Computed values

Within PBE, fluorite calcium fluoride ((001) in-plane biaxial strain of +2.4%, no out-of-plane cell relaxation) is found to have a calculated direct band gap of 7.273 eV. In the lab, unstrained CaF2 (Fm-3m) shows a smallest direct gap of 12.1 eV (far-UV reflectance).
Within MACE-MPA-0+D3(BJ) (machine-learned potential), WMoS3Se (Cm) is found to have an average volume per atom of 18.5 Å^3/atom.
trigonal lead bismuth telluride PbBi4Te7 (P-3m1) was studied in LDA, where its calculated bandgap equals 0.30 eV. Experimentally, it has a band gap of 0.2 eV.
brannerite-type CdV2O6 (C2/m) (+3% biaxial strain in the (010) plane, other dimensions held) was studied in PET-OMat-S (machine-learned potential), where its strain energy equals 7.328 meV/atom and its avg. in-plane stress (+ = tension) equals 2.087 GPa.
Within optB88-vdW, tetragonal copper tin oxide CuSnO2 (P4mm) (+0.5% isotropic strain within the (001) plane) is found to have a density of electronic states g(E) within roughly 0.2 eV on either side of the Fermi level of 0.340 states/eV per atom and a Fermi-surface average of vF of 3.865 10⁵ m/s.
Within SevenNet-l3i5 (machine-learned potential), trigonal Hg2Mg2S3Se (P3m1) (remark: without LO-TO splitting) is found to have a highest-frequency Γ mode without LO–TO splitting of 333 1/cm.
Fe5Co3Ni2 (P4/mmm) was studied in PBEsol, where its formation energy from the elements equals 0.02 eV atom⁻¹.
Cd3SSe2 (Cm) (-1.5% uniaxial strain along [001], other dimensions held) was studied in MACE-MPA-0 (machine-learned potential), where its strain energy equals 1.532 meV/atom and its uniaxial normal stress (compression negative) equals -1.142 GPa.